Relaxed structures from a DFT study of La on Cd's site in CdTe (F-43m)

They can include metastable forms and reference structures, such as a clean host or a free molecule. Learned potentials proposed many of the starting structures, and made any amorphous part.

A periodic cell (Cd26LaTe27, charge +1), relaxed in r2SCAN+rVV10:
54
Lattice="9.7754 0 -9.7754 0 9.7754 -9.7754 9.7754 9.7754 0" pbc="T T T"
Te 11.474 11.503 -17.856
Te 14.652 14.647 -17.897
Te 17.734 17.753 -17.729
Cd 13.07 9.775 -16.251
Te 11.409 8.157 -14.65
Te 14.664 11.432 -14.665
Te 11.432 14.643 -14.679
Te 17.898 14.65 -14.651
Te 14.663 17.904 -14.663
Te 8.152 11.409 -14.645
Cd 6.531 6.539 -13.019
Cd 9.777 9.783 -13.019
Cd 13.021 13.026 -13.017
Te 11.604 17.751 -11.589
Te 17.828 11.531 -11.494
Te 11.404 4.913 -11.404
Te 8.143 8.153 -11.403
Te 14.656 8.154 -11.405
Te 4.904 11.412 -11.395
Te 11.399 11.4 -11.398
Te 14.672 14.649 -11.428
Te 8.157 14.66 -11.397
Cd 9.774 6.548 -9.777
Cd 6.525 9.782 -9.773
Cd 13.022 9.781 -9.773
Cd 9.777 13.03 -9.77
La 9.753 19.388 -9.8
Cd 6.471 3.324 -9.728
Cd 3.34 6.46 -9.729
Te 14.645 11.406 -8.153
Te 8.146 4.911 -8.146
Te 11.402 8.148 -8.147
Te 4.895 8.156 -8.138
Te 8.152 11.396 -8.148
Te 11.397 14.662 -8.149
Cd 3.259 3.274 -6.516
Cd 9.736 3.314 -6.48
Cd 6.512 6.523 -6.508
Cd 13.024 6.541 -6.528
Cd 9.777 9.779 -6.522
Cd 6.537 13.028 -6.531
Cd 6.445 0.073 -6.441
Cd 0.042 6.465 -6.433
Te 4.888 4.883 -4.887
Te 8.148 8.148 -4.891
Te 11.4 11.407 -4.903
Cd 3.335 0.074 -3.326
Cd 0.047 3.322 -3.301
Cd 6.52 3.276 -3.256
Cd 3.269 6.525 -3.263
Cd 9.75 6.456 -3.331
Cd 6.477 9.768 -3.299
Cd 3.296 3.321 -0.037
Cd 6.445 6.461 -0.036

A periodic cell (Cd26LaTe27, charge -1), relaxed in r2SCAN+rVV10 with forces of up to 0.17 eV/Å left:
54
Lattice="9.7754 0 -9.7754 0 9.7754 -9.7754 9.7754 9.7754 0" pbc="T T T"
Cd 13.169 13.168 -19.449
Cd 16.951 16.938 -19.353
Te 14.894 14.916 -18.087
Te 11.417 11.442 -18.045
Te 8.806 8.837 -16.757
Cd 12.917 9.747 -16.334
Cd 9.739 12.931 -16.333
Te 14.611 11.41 -14.81
Te 11.406 14.603 -14.813
Te 17.877 14.584 -14.722
Te 14.581 17.875 -14.715
Te 11.583 7.981 -14.572
Te 8.02 11.562 -14.576
Cd 9.727 9.71 -13.286
Cd 16.067 9.74 -13.073
Cd 13.001 13.009 -13.129
Cd 9.74 16.078 -13.081
Cd 16.288 16.291 -13.114
Cd 13.126 6.461 -12.878
Cd 6.478 13.117 -12.889
Te 11.335 11.34 -11.571
Te 17.685 11.564 -11.573
Te 11.574 17.679 -11.587
Te 8.134 8.134 -11.495
Te 14.637 14.634 -11.497
Te 11.382 4.832 -11.373
Te 4.839 11.382 -11.381
Te 14.667 8.113 -11.303
Te 8.122 14.667 -11.331
Cd 12.903 9.745 -9.897
Cd 9.734 12.917 -9.902
Cd 9.717 6.505 -9.819
Cd 6.496 9.728 -9.82
Cd 6.408 3.332 -9.735
Cd 3.322 6.413 -9.737
Te 11.332 8.124 -8.17
Te 8.129 11.333 -8.171
Te 14.526 11.387 -8.223
Te 11.377 14.532 -8.222
Te 8.109 4.881 -8.135
Te 4.884 8.102 -8.138
Cd 13.059 6.446 -6.673
Cd 6.431 13.073 -6.679
Cd 6.49 6.495 -6.45
Cd 9.697 9.705 -6.494
Cd 16.09 9.899 -6.459
Cd 12.993 13.005 -6.484
Cd 9.882 16.114 -6.469
Te 4.848 4.832 -4.862
Te 11.348 11.344 -4.885
Te 8.106 8.1 -4.79
Cd 3.287 0.009 -3.295
Cd 0.002 3.294 -3.295
La 9.425 9.387 -0.14

A periodic cell (Cd26LaTe27, charge +1), relaxed in r2SCAN+rVV10 with forces of up to 0.11 eV/Å left:
54
Lattice="9.7754 0 -9.7754 0 9.7754 -9.7754 9.7754 9.7754 0" pbc="T T T"
Te 11.369 11.408 -18.018
Te 14.609 14.617 -17.946
Te 17.709 17.741 -17.716
Te 11.408 8.175 -14.688
Te 8.152 11.426 -14.663
Te 14.621 11.42 -14.741
Te 11.413 14.615 -14.749
Te 17.89 14.645 -14.686
Te 14.652 17.904 -14.699
Cd 6.521 6.542 -13.056
Cd 13.052 6.567 -13.059
Cd 13.018 13.035 -13.068
Cd 9.773 9.79 -13.046
Te 11.66 17.719 -11.649
Te 17.81 11.563 -11.538
Te 14.687 14.627 -11.462
Te 11.408 4.932 -11.439
Te 8.145 8.149 -11.439
Te 14.674 8.18 -11.421
Te 4.927 11.424 -11.43
Te 11.4 11.413 -11.432
Te 8.171 14.7 -11.404
Cd 3.373 6.446 -9.757
Cd 16.196 6.46 -9.808
Cd 9.777 6.556 -9.802
Cd 6.545 9.791 -9.804
Cd 13.024 9.806 -9.8
Cd 9.783 13.037 -9.792
Cd 6.477 3.334 -9.717
Te 8.155 4.925 -8.16
Te 4.908 8.162 -8.177
Te 11.406 8.163 -8.179
Te 8.155 11.409 -8.172
Te 14.645 11.418 -8.16
Te 11.404 14.678 -8.178
Cd 9.743 3.256 -6.561
Cd 13.016 6.534 -6.567
Cd 3.243 9.788 -6.581
Cd 6.517 13.035 -6.568
Cd 6.447 0.087 -6.45
Cd 3.264 3.303 -6.534
Cd 6.516 6.547 -6.521
Cd 9.792 9.801 -6.549
Cd 0.05 6.461 -6.447
Te 4.891 4.911 -4.902
Te 8.159 8.172 -4.91
Te 11.408 11.424 -4.922
Cd 3.35 0.093 -3.356
Cd 9.768 6.456 -3.382
Cd 6.462 9.803 -3.351
Cd 0.053 3.34 -3.33
Cd 6.537 3.322 -3.269
La 9.645 9.479 -0.193
Cd 3.255 3.278 -0.089

A periodic cell (Cd26LaTe27, charge +1), relaxed in r2SCAN+rVV10:
54
Lattice="9.7754 0 -9.7754 0 9.7754 -9.7754 9.7754 9.7754 0" pbc="T T T"
Cd 16.193 16.222 -19.515
Te 11.297 11.333 -18.05
Te 14.592 14.593 -17.9
Te 17.716 17.722 -17.653
Te 14.59 11.388 -14.734
Te 11.387 14.59 -14.743
Te 17.887 14.615 -14.664
Te 14.646 17.895 -14.678
Te 11.41 8.153 -14.642
Te 8.151 11.422 -14.627
Cd 16.228 9.816 -13.104
Cd 12.994 13.009 -13.062
Cd 16.286 16.288 -13.051
Cd 13.074 6.572 -13.007
Cd 9.763 9.77 -13.011
Cd 6.565 13.105 -12.995
Te 11.672 17.723 -11.619
Te 17.8 11.586 -11.527
Te 14.654 14.615 -11.463
Te 11.416 4.928 -11.397
Te 8.121 8.124 -11.421
Te 14.694 8.19 -11.369
Te 4.935 11.43 -11.39
Te 11.394 11.398 -11.401
Te 8.191 14.72 -11.357
Cd 9.759 6.545 -9.778
Cd 6.533 9.767 -9.777
Cd 13.02 9.806 -9.755
Cd 9.794 13.034 -9.758
Cd 6.45 3.338 -9.723
Cd 3.366 6.429 -9.732
Te 11.394 8.152 -8.153
Te 8.152 11.396 -8.156
Te 8.134 4.913 -8.146
Te 4.901 8.142 -8.148
Te 14.648 11.422 -8.131
Te 11.418 14.66 -8.138
Cd 9.726 3.223 -6.572
Cd 3.194 9.762 -6.584
Cd 3.283 3.301 -6.483
Cd 6.525 6.546 -6.484
Cd 12.998 6.526 -6.533
Cd 9.794 9.805 -6.529
Cd 6.511 13 -6.537
Cd 6.44 0.09 -6.414
Cd 0.063 6.431 -6.403
Te 4.909 4.913 -4.853
Te 8.164 8.18 -4.875
Te 11.418 11.416 -4.893
Cd 9.786 6.457 -3.36
Cd 3.373 0.098 -3.325
Cd 0.074 3.344 -3.303
La 9.557 9.423 -0.229
Cd 3.23 3.246 -0.039

A periodic cell (Cd63LaTe64, charge +1), relaxed in r2SCAN+rVV10:
128
Lattice="-13.0339 0 13.0339 0 13.0339 13.0339 -13.0339 13.0339 0" pbc="T T T"
Cd -3.322 3.329 0.044
Cd -6.502 6.506 0.023
Cd -9.679 9.687 0.032
Cd -6.529 3.277 3.269
Cd -0.044 3.322 3.315
Cd -9.771 6.523 3.263
Cd -3.27 6.538 3.271
Cd -6.513 9.779 3.268
Cd -9.72 13.014 3.315
Cd -3.352 0.048 3.353
Cd -13.006 9.691 3.356
Te -4.889 4.897 4.89
Te -8.148 8.156 4.889
Te -11.408 11.414 4.896
Te -14.667 14.67 4.905
Cd -6.518 0.03 6.518
Cd -9.767 3.276 6.508
Cd -3.267 3.277 6.529
Cd -13.011 6.506 6.532
Cd -6.517 6.528 6.518
Cd -0.02 6.5 6.498
Cd -16.294 9.778 6.536
Cd -9.769 9.781 6.523
Cd -3.263 9.777 6.516
Cd -13.036 13.038 6.537
Cd -6.519 13.021 6.514
Cd -9.777 16.29 6.528
Te -8.145 4.898 8.146
Te -11.404 8.158 8.146
Te -4.886 8.154 8.15
Te -14.666 11.409 8.152
Te -8.148 11.411 8.15
Te -17.919 14.671 8.15
Te -11.405 14.667 8.152
Te -14.663 17.925 8.154
Cd -9.681 0.048 9.684
Cd -12.991 3.33 9.713
Cd -0.023 9.686 9.679
Cd -3.32 13.015 9.713
Cd -6.506 3.277 9.768
Cd -16.289 6.531 9.779
Cd -9.764 6.538 9.765
Cd -3.26 6.521 9.774
Cd -19.533 9.777 9.777
Cd -13.031 9.782 9.778
Cd -6.519 9.779 9.771
Cd -16.29 13.043 9.78
Cd -9.778 13.035 9.779
Cd -13.036 16.293 9.78
Cd -6.528 16.292 9.777
Cd -9.772 19.534 9.775
Te -11.402 4.913 11.402
Te -14.665 8.157 11.404
Te -8.146 8.157 11.405
Te -17.915 11.407 11.404
Te -11.406 11.41 11.406
Te -4.894 11.414 11.409
Te -21.163 14.67 11.403
Te -14.662 14.668 11.408
Te -8.151 14.668 11.405
Te -17.914 17.926 11.405
Te -11.402 17.919 11.406
Te -14.657 21.181 11.409
Cd -9.717 3.325 12.992
Cd -13.035 6.543 13.034
Cd -6.535 6.502 13.013
Cd -3.353 9.687 13.008
Cd -16.29 9.782 13.039
Cd -9.778 9.782 13.032
Cd -19.531 13.036 13.034
Cd -13.035 13.036 13.034
Cd -6.537 13.038 13.036
Cd -16.29 16.294 13.034
Cd -9.778 16.291 13.039
Cd -13.034 19.535 13.035
La -13.045 25.969 13.022
Te -14.667 4.914 14.666
Te -17.922 8.157 14.665
Te -11.404 8.156 14.665
Te -21.172 11.412 14.662
Te -14.663 11.411 14.664
Te -8.151 11.407 14.666
Te -17.916 14.667 14.665
Te -11.407 14.663 14.662
Te -4.905 14.67 14.667
Te -21.168 17.934 14.68
Te -14.663 17.92 14.667
Te -8.153 17.926 14.665
Te -17.966 21.137 14.684
Te -11.411 21.182 14.662
Te -24.336 14.782 14.766
Te -14.844 24.271 14.846
Cd -9.779 6.529 16.289
Cd -13.037 9.781 16.29
Cd -6.533 9.776 16.293
Cd -16.29 13.035 16.291
Cd -9.777 13.04 16.291
Cd -19.539 16.291 16.294
Cd -13.029 16.292 16.291
Cd -16.294 19.536 16.296
Te -14.663 8.156 17.923
Te -17.917 11.409 17.921
Te -11.402 11.406 17.916
Te -21.162 14.676 17.94
Te -14.662 14.667 17.917
Te -8.151 14.671 17.92
Te -24.424 17.931 17.931
Te -17.924 17.92 17.928
Te -11.402 17.926 17.915
Te -21.179 21.172 17.921
Te -14.685 21.14 17.967
Te -17.958 24.419 17.958
Cd -9.773 9.775 19.534
Cd -13.031 13.037 19.531
Cd -16.29 16.291 19.541
Cd -19.551 19.549 19.551
Te -24.415 21.134 21.134
Te -21.145 24.418 21.146
Te -14.658 11.412 21.175
Te -17.945 14.679 21.157
Te -11.402 14.669 21.166
Te -21.176 17.919 21.175
Te -14.678 17.939 21.166
Te -17.923 21.173 21.18
Te -14.78 14.797 24.323
Te -24.254 24.268 24.259
Te -17.937 17.939 24.424
Te -21.136 21.139 24.418

A periodic cell (Cd63LaTe64, charge +1), relaxed in r2SCAN+rVV10:
128
Lattice="-13.0339 0 13.0339 0 13.0339 13.0339 -13.0339 13.0339 0" pbc="T T T"
Cd -6.493 6.495 0.027
Cd -9.655 9.668 0.037
Cd -3.325 3.329 0.057
Cd -6.531 3.277 3.278
Cd -0.039 3.268 3.268
Cd -9.765 6.52 3.27
Cd -3.264 6.535 3.276
Cd -6.502 9.773 3.269
Cd -9.766 13.011 3.259
Cd -3.36 0.054 3.37
Cd -12.998 9.677 3.367
Te -4.886 4.893 4.895
Te -8.139 8.15 4.892
Te -11.406 11.407 4.897
Te -14.664 14.665 4.912
Cd -6.513 0.027 6.519
Cd -9.764 3.277 6.512
Cd -3.262 3.281 6.535
Cd -13.008 6.501 6.535
Cd -6.511 6.528 6.523
Cd -0.017 6.473 6.476
Cd -16.291 9.769 6.534
Cd -9.764 9.78 6.522
Cd -13.036 13.031 6.54
Cd -6.545 13.012 6.486
Cd -9.782 16.276 6.515
Te -8.139 4.894 8.149
Te -11.4 8.153 8.145
Te -4.88 8.151 8.153
Te -14.664 11.397 8.152
Te -8.146 11.404 8.155
Te -17.912 14.666 8.15
Te -11.405 14.658 8.154
Te -14.661 17.924 8.161
Cd -9.663 0.056 9.675
Cd -12.987 3.337 9.709
Cd -6.494 3.28 9.767
Cd -16.291 6.522 9.778
Cd -9.76 6.54 9.764
Cd -3.248 6.535 9.784
Cd -19.533 9.771 9.776
Cd -13.03 9.778 9.778
Cd -6.511 9.782 9.776
Cd -16.287 13.037 9.777
Cd -9.779 13.033 9.783
Cd -13.034 16.289 9.781
Cd -6.534 16.285 9.774
Cd -9.775 19.526 9.771
Te -11.401 4.912 11.4
Te -14.665 8.148 11.399
Te -8.143 8.155 11.405
Te -17.912 11.398 11.402
Te -11.403 11.4 11.409
Te -4.881 11.416 11.413
Te -21.151 14.664 11.402
Te -14.659 14.657 11.407
Te -8.15 14.659 11.412
Te -17.904 17.925 11.405
Te -11.403 17.914 11.41
Te -14.647 21.199 11.421
La -13.132 25.828 12.912
Cd -9.757 3.279 12.985
Cd -13.035 6.542 13.032
Cd -6.554 6.48 13.011
Cd -3.364 9.686 13.03
Cd -16.285 9.778 13.037
Cd -9.775 9.78 13.036
Cd -19.524 13.031 13.03
Cd -13.032 13.033 13.035
Cd -6.533 13.036 13.041
Cd -16.284 16.29 13.031
Cd -9.777 16.29 13.042
Cd -13.029 19.538 13.037
Te -14.662 4.907 14.668
Te -17.913 8.147 14.665
Te -11.402 8.149 14.665
Te -21.161 11.401 14.66
Te -14.657 11.401 14.664
Te -8.148 11.403 14.67
Te -24.433 14.678 14.654
Te -17.911 14.66 14.661
Te -11.403 14.656 14.665
Te -4.905 14.665 14.676
Te -21.197 17.896 14.66
Te -14.656 17.915 14.663
Te -8.152 17.919 14.671
Te -17.981 21.116 14.682
Te -11.401 21.177 14.665
Te -14.864 24.248 14.889
Cd -9.784 6.511 16.282
Cd -13.033 9.779 16.293
Cd -6.538 9.768 16.294
Cd -16.283 13.034 16.288
Cd -9.776 13.039 16.294
Cd -19.552 16.28 16.281
Cd -13.026 16.29 16.29
Cd -16.296 19.528 16.29
Te -14.66 8.152 17.927
Te -17.909 11.402 17.921
Te -11.399 11.401 17.921
Te -21.194 14.654 17.903
Te -14.655 14.659 17.919
Te -8.15 14.666 17.926
Te -24.435 17.888 17.898
Te -17.934 17.906 17.915
Te -11.398 17.919 17.917
Te -21.186 21.155 17.916
Te -14.687 21.123 17.965
Te -17.959 24.406 17.959
Cd -9.773 9.768 19.533
Cd -13.026 13.035 19.536
Cd -16.294 16.287 19.53
Cd -19.553 19.541 19.548
Cd -16.289 9.781 19.558
Te -17.968 14.672 21.132
Te -24.418 21.111 21.119
Te -21.141 24.408 21.142
Te -14.65 11.414 21.189
Te -11.399 14.665 21.171
Te -21.183 17.903 21.167
Te -14.683 17.929 21.16
Te -17.924 21.163 21.177
Cd -13.035 9.68 22.704
Cd -16.365 13.04 22.734
Te -24.197 24.233 24.23
Te -14.785 14.812 24.318
Te -17.936 17.922 24.422
Te -21.128 21.117 24.414

A periodic cell (Cd26LaTe27, charge +1), relaxed in HSE06:
54
Lattice="9.7754 0 -9.7754 0 9.7754 -9.7754 9.7754 9.7754 0" pbc="T T T"
Te 11.474 11.503 -17.856
Te 14.652 14.647 -17.897
Te 17.734 17.753 -17.729
Cd 13.07 9.775 -16.251
Te 11.409 8.157 -14.65
Te 14.664 11.432 -14.665
Te 11.432 14.643 -14.679
Te 17.898 14.65 -14.651
Te 14.663 17.904 -14.663
Te 8.152 11.409 -14.645
Cd 6.531 6.539 -13.019
Cd 9.777 9.783 -13.019
Cd 13.021 13.026 -13.017
Te 11.604 17.751 -11.589
Te 17.828 11.531 -11.494
Te 11.404 4.913 -11.404
Te 8.143 8.153 -11.403
Te 14.656 8.154 -11.405
Te 4.904 11.412 -11.395
Te 11.399 11.4 -11.398
Te 14.672 14.649 -11.428
Te 8.157 14.66 -11.397
Cd 9.774 6.548 -9.777
Cd 6.525 9.782 -9.773
Cd 13.022 9.781 -9.773
Cd 9.777 13.03 -9.77
La 9.753 19.388 -9.8
Cd 6.471 3.324 -9.728
Cd 3.34 6.46 -9.729
Te 14.645 11.406 -8.153
Te 8.146 4.911 -8.146
Te 11.402 8.148 -8.147
Te 4.895 8.156 -8.138
Te 8.152 11.396 -8.148
Te 11.397 14.662 -8.149
Cd 3.259 3.274 -6.516
Cd 9.736 3.314 -6.48
Cd 6.512 6.523 -6.508
Cd 13.024 6.541 -6.528
Cd 9.777 9.779 -6.522
Cd 6.537 13.028 -6.531
Cd 6.445 0.073 -6.441
Cd 0.042 6.465 -6.433
Te 4.888 4.883 -4.887
Te 8.148 8.148 -4.891
Te 11.4 11.407 -4.903
Cd 3.335 0.074 -3.326
Cd 0.047 3.322 -3.301
Cd 6.52 3.276 -3.256
Cd 3.269 6.525 -3.263
Cd 9.75 6.456 -3.331
Cd 6.477 9.768 -3.299
Cd 3.296 3.321 -0.037
Cd 6.445 6.461 -0.036

A periodic cell (Cd26LaTe27, net moment 1 μB), relaxed in HSE06:
54
Lattice="9.7754 0 -9.7754 0 9.7754 -9.7754 9.7754 9.7754 0" pbc="T T T"
Cd 16.169 16.207 -19.456
Te 11.119 11.143 -18.202
Te 14.529 14.542 -17.927
Te 17.721 17.715 -17.597
Cd 9.857 6.443 -16.133
Te 14.551 11.37 -14.775
Te 11.377 14.558 -14.784
Te 17.875 14.618 -14.663
Te 14.652 17.889 -14.68
Te 11.434 8.166 -14.611
Te 8.169 11.443 -14.6
Cd 16.214 9.849 -13.111
Cd 13 13.014 -13.083
Cd 9.85 16.24 -13.142
Cd 6.516 6.518 -13.026
Cd 13.105 6.571 -12.978
Cd 9.775 9.782 -12.992
Cd 6.572 13.136 -12.971
Te 11.727 17.735 -11.596
Te 17.787 11.634 -11.54
Te 14.653 14.61 -11.456
Te 11.435 4.926 -11.382
Te 8.137 8.13 -11.408
Te 4.943 11.443 -11.381
Te 11.403 11.425 -11.39
Te 14.725 8.206 -11.342
Te 8.207 14.777 -11.342
Cd 9.783 6.552 -9.77
Cd 6.555 9.786 -9.773
Cd 13.03 9.824 -9.755
Cd 9.8 13.071 -9.756
Cd 6.465 3.359 -9.698
Cd 3.405 6.439 -9.701
Te 8.159 11.43 -8.152
Te 8.163 4.921 -8.131
Te 4.931 8.165 -8.13
Te 11.408 8.17 -8.148
Te 14.666 11.428 -8.117
Te 11.43 14.684 -8.119
Cd 3.121 9.771 -6.657
Cd 9.754 3.137 -6.644
Cd 3.304 3.318 -6.476
Cd 13.001 6.514 -6.541
Cd 6.571 6.574 -6.47
Cd 9.802 9.828 -6.534
Cd 6.482 13.014 -6.539
Cd 6.46 0.108 -6.385
Te 4.934 4.937 -4.85
Te 11.432 11.435 -4.888
Te 8.2 8.213 -4.844
Cd 3.392 0.11 -3.331
Cd 0.083 3.368 -3.301
La 9.309 9.196 -0.452
Cd 3.128 3.131 -0.013

A periodic cell (Cd26LaTe27, charge -1), relaxed in HSE06:
54
Lattice="9.7754 0 -9.7754 0 9.7754 -9.7754 9.7754 9.7754 0" pbc="T T T"
Cd 13.141 13.144 -19.427
Cd 16.945 16.925 -19.36
Te 14.874 14.886 -18.085
Te 11.395 11.41 -18.045
Te 8.836 8.867 -16.77
Cd 12.91 9.744 -16.337
Cd 9.73 12.924 -16.337
Te 14.609 11.401 -14.804
Te 11.408 14.602 -14.811
Te 17.88 14.585 -14.711
Te 14.585 17.882 -14.704
Te 11.556 7.984 -14.594
Te 8.026 11.532 -14.58
Cd 9.737 9.705 -13.28
Cd 9.783 3.294 -13.056
Cd 16.074 9.749 -13.074
Cd 12.999 13.004 -13.12
Cd 9.748 16.087 -13.097
Cd 16.288 16.291 -13.114
Cd 13.12 6.467 -12.892
Cd 6.48 13.103 -12.903
Te 11.339 11.339 -11.556
Te 17.701 11.547 -11.556
Te 11.572 17.681 -11.578
Te 8.133 8.13 -11.496
Te 14.639 14.627 -11.497
Te 11.398 4.836 -11.362
Te 4.841 11.396 -11.359
Te 14.654 8.122 -11.314
Te 8.129 14.653 -11.347
Cd 12.915 9.749 -9.888
Cd 9.736 12.928 -9.897
Cd 9.719 6.507 -9.822
Cd 6.503 9.728 -9.82
Cd 16.188 13.098 -9.738
Cd 13.101 16.187 -9.739
Te 11.336 8.125 -8.174
Te 8.12 11.347 -8.176
Te 14.543 11.385 -8.21
Te 11.368 14.558 -8.219
Te 8.107 4.879 -8.144
Te 4.878 8.108 -8.148
Cd 13.057 6.459 -6.662
Cd 6.436 13.071 -6.661
Cd 6.487 6.499 -6.464
Cd 9.699 9.717 -6.502
Cd 12.989 13.016 -6.502
Cd 9.86 16.135 -6.465
Cd 6.331 0.117 -6.446
Te 4.85 4.833 -4.87
Te 11.353 11.356 -4.89
Te 8.107 8.109 -4.813
Cd 3.287 0.024 -3.284
La 9.418 9.371 -0.14

A periodic cell (Cd26LaTe27, charge +1), relaxed in DD-RSH-CAM with forces of up to 0.15 eV/Å left:
54
Lattice="9.7754 0 -9.7754 0 9.7754 -9.7754 9.7754 9.7754 0" pbc="T T T"
Te 11.457 11.482 -17.872
Te 14.645 14.641 -17.9
Te 17.743 17.762 -17.736
Cd 13.066 9.778 -16.258
Te 11.409 8.159 -14.658
Te 8.153 11.413 -14.65
Te 14.661 11.426 -14.667
Te 11.428 14.637 -14.686
Te 14.663 17.906 -14.663
Te 17.901 14.645 -14.647
Cd 6.529 6.537 -13.02
Cd 9.775 9.785 -13.021
Cd 13.022 13.027 -13.018
Te 11.593 17.761 -11.581
Te 17.844 11.514 -11.479
Te 11.407 4.909 -11.405
Te 8.145 8.152 -11.401
Te 14.665 8.155 -11.405
Te 4.901 11.416 -11.396
Te 11.4 11.4 -11.398
Te 14.677 14.645 -11.424
Te 8.156 14.671 -11.396
Cd 9.774 6.542 -9.775
Cd 6.524 9.785 -9.772
Cd 13.025 9.782 -9.773
Cd 9.777 13.033 -9.77
La 9.753 19.399 -9.799
Cd 6.478 3.318 -9.726
Cd 3.342 6.459 -9.729
Te 14.65 11.41 -8.151
Te 8.145 4.908 -8.144
Te 11.401 8.149 -8.148
Te 4.891 8.156 -8.137
Te 8.152 11.397 -8.149
Te 11.397 14.67 -8.15
Cd 3.257 3.278 -6.517
Cd 9.735 3.307 -6.488
Cd 6.513 6.529 -6.504
Cd 13.025 6.538 -6.528
Cd 9.776 9.781 -6.521
Cd 6.534 13.028 -6.53
Cd 6.448 0.077 -6.443
Cd 0.042 6.462 -6.432
Te 4.888 4.886 -4.887
Te 8.147 8.152 -4.882
Te 11.399 11.408 -4.898
Cd 3.334 0.078 -3.325
Cd 0.048 3.317 -3.295
Cd 6.522 3.281 -3.254
Cd 3.271 6.53 -3.264
Cd 9.75 6.454 -3.336
Cd 6.479 9.774 -3.298
Cd 3.289 3.311 -0.038
Cd 6.441 6.457 -0.032

A periodic cell (Cd26LaTe27, net moment 1 μB), relaxed in DD-RSH-CAM with forces of up to 0.10 eV/Å left:
54
Lattice="9.7754 0 -9.7754 0 9.7754 -9.7754 9.7754 9.7754 0" pbc="T T T"
Cd 16.046 16.189 -19.33
Te 11.033 10.993 -18.296
Te 14.487 14.418 -17.876
Te 17.694 17.744 -17.604
Cd 12.862 9.848 -16.461
Cd 13.02 16.262 -16.299
Cd 9.823 6.47 -16.163
Cd 16.245 12.937 -16.227
Te 11.446 14.418 -14.833
Te 14.643 11.209 -14.681
Te 17.877 14.616 -14.663
Te 14.641 17.903 -14.676
Te 11.412 8.19 -14.635
Te 8.152 11.508 -14.598
Cd 9.995 16.192 -13.274
Cd 13.1 12.939 -13.076
Cd 6.518 6.527 -13.037
Cd 13.086 6.637 -12.974
Cd 9.763 9.813 -13.016
Cd 16.414 9.799 -12.922
Te 11.714 17.75 -11.619
Te 11.467 4.942 -11.377
Te 8.14 8.149 -11.412
Te 4.955 11.511 -11.395
Te 11.374 11.458 -11.386
Te 17.914 11.705 -11.414
Te 14.663 14.622 -11.448
Te 14.693 8.2 -11.267
Te 8.225 14.957 -11.324
Cd 12.797 3.046 -9.756
Cd 9.771 6.534 -9.778
Cd 6.537 9.813 -9.788
Cd 9.778 13.152 -9.774
Cd 6.486 3.393 -9.676
Cd 3.389 6.474 -9.722
Cd 12.982 9.837 -9.737
Te 8.166 11.46 -8.175
Te 8.175 4.938 -8.083
Te 11.413 8.137 -8.142
Te 4.918 8.193 -8.134
Te 14.655 11.452 -8.121
Te 11.441 14.712 -8.11
Cd 9.796 3.042 -6.753
Cd 9.818 9.837 -6.575
Cd 3.312 3.334 -6.462
Cd 6.573 6.63 -6.465
Cd 6.451 0.139 -6.377
Te 8.288 8.197 -4.867
Te 11.43 11.449 -4.894
Te 4.923 4.994 -4.848
Cd 3.392 0.141 -3.311
Cd 0.104 3.392 -3.289
Cd 6.604 3.477 -3.174
La 8.991 8.889 -0.773

A periodic cell (Cd26LaTe27, charge -1), relaxed in DD-RSH-CAM:
54
Lattice="9.7754 0 -9.7754 0 9.7754 -9.7754 9.7754 9.7754 0" pbc="T T T"
Cd 13.146 13.149 -19.424
Cd 16.951 16.932 -19.345
Te 11.394 11.409 -18.053
Te 14.888 14.9 -18.097
Te 8.852 8.882 -16.772
Cd 12.902 9.742 -16.338
Cd 9.728 12.915 -16.338
Te 14.608 11.401 -14.809
Te 11.407 14.601 -14.815
Te 17.878 14.583 -14.713
Te 14.583 17.88 -14.705
Te 11.565 7.973 -14.591
Te 8.015 11.541 -14.575
Cd 9.733 9.7 -13.299
Cd 9.783 3.293 -13.056
Cd 16.069 9.745 -13.071
Cd 12.999 13.003 -13.121
Cd 9.745 16.081 -13.093
Cd 16.29 16.292 -13.116
Cd 6.472 13.109 -12.893
Te 11.333 11.334 -11.567
Te 17.697 11.548 -11.557
Te 11.575 17.677 -11.579
Te 8.136 8.134 -11.5
Te 14.64 14.629 -11.499
Te 11.397 4.832 -11.358
Te 4.837 11.396 -11.355
Te 14.662 8.113 -11.299
Te 8.117 14.662 -11.331
Cd 12.91 9.747 -9.891
Cd 9.733 12.924 -9.9
Cd 9.717 6.508 -9.823
Cd 6.504 9.726 -9.821
Cd 6.413 3.324 -9.735
Cd 3.328 6.411 -9.735
Te 11.335 8.125 -8.172
Te 8.12 11.346 -8.174
Te 14.54 11.383 -8.215
Te 11.365 14.555 -8.224
Te 8.11 4.881 -8.14
Te 4.879 8.111 -8.144
Cd 13.059 6.456 -6.667
Cd 6.434 13.073 -6.666
Cd 6.489 6.5 -6.461
Cd 9.697 9.714 -6.5
Cd 12.987 13.014 -6.504
Cd 9.859 16.136 -6.468
Cd 6.333 0.117 -6.449
Te 4.848 4.832 -4.874
Te 11.351 11.355 -4.891
Te 8.108 8.11 -4.804
Cd 3.286 0.024 -3.284
Cd 3.351 6.459 -3.107
La 9.435 9.384 -0.153
